fcc nickel, spin-polarized, FM
functional: PBE
largest local magnetic moment (spin contribution): 0.649 μB
expt.: Ni (Fm-3m): ordered moment 0.6 μB (for Ni, reduced to saturation at 0 K)

HgZnS2 (P3m1), +3% uniaxial strain along [11-20], other dimensions held
functional: Stillinger-Weber (force field)
remark: without LO-TO splitting
highest Γ-point phonon frequency: 436 cm-1

Mg-Li-Zn compound MgLi6Zn (P4/mmm, tetragonal)
functional: PET-OMAD-S (machine-learned potential)
enthalpy of formation: -0.05 eV atom⁻¹

InAuO (indium gold oxide) (P4/mmm, tetragonal)
functional: LDA
remark: doubtful: the cell is unstable against strain in DFT
C11: 111.8 GPa
C12: 136.6 GPa
C13: 95.22 GPa
C33: 118.0 GPa
C44: -6.91 GPa

ScYN2 (P4/mmm)
functional: LDA
bulk modulus K: 198 GPa

SnHfS2Te2, two-dimensional crystal
functional: r²SCAN
electronic DOS in a window of about ±0.2 eV centered on the Fermi energy: 0.237 states/eV per atom

Mn-Rh-Ni-Pb compound MnRhNiPb (F-43m, cubic)
functional: r²SCAN
volume per atom: 15.5 A^3/atom

Al-Ag compound AlAg (C2/m, monoclinic), (100) plane strained biaxially by -1%
functional: PET-MAD-S 1.6 (machine-learned potential)
volume per atom: 16.3 A^3/atom
expt.: unstrained AlAg (R-3m): volume 17.18 Å³/atom (diffraction)

Li2TaNbS6 (lithium tantalum niobium sulfide) (R3, rhombohedral)
functional: PBE
enthalpy of formation: -0.95 eV atom⁻¹

ZnBeSTe (Cm, monoclinic), (001) plane strained biaxially by +1.6%
functional: r²SCAN
reciprocal of the direction-averaged inverse hole effective mass: 0.347 mₑ
strain energy E_s: 3.706 meV per atom
average of the two in-plane principal stresses (tension taken as positive): 1.829 GPa

Ti2V3MoN6 (titanium vanadium molybdenum nitride) (P3m1, trigonal), under an applied pressure of 10 GPa
functional: r²SCAN
electronic DOS in a window of about ±0.4 eV centered on the Fermi energy: 0.644 states/eV per atom

Ge3SiO8 (P2/m, monoclinic), (010) plane strained biaxially by +0.8%
functional: PET-OMAD-S (machine-learned potential)
volume per atom: 9.1 A^3/atom

CuAlTe2, sheet
functional: HSEsol
theoretical E_gap: 1.99 eV

sodium bismuth sulfide (NaBiS2) (Cccm, orthorhombic)
functional: PBEsol
enthalpy of formation: -0.77 eV atom⁻¹

EuGe2-type calcium disilicide
functional: PBE
remark: without LO-TO splitting
highest Γ-point phonon frequency: 422 cm-1
expt.: CaSi2 (layered Zintl phase, R-3m): highest zone-centre phonon 415 cm⁻¹ (powder, Raman spectroscopy)

GeHfO4 (Cmmm, orthorhombic)
functional: revPBE
bulk modulus K: 190 GPa
expt.: GeHfO4 (I41/a): bulk modulus 242 GPa